sulvanite-type Cu3TaS4 (P-43m)
functional: HSE06
computed band gap: 2.93 eV
experiment: band gap = 2.75 eV (powder, optical measurement)

Hg1 K1 Li1 S2 (I-4m2)
functional: HSE06
computed band gap: 1.98 eV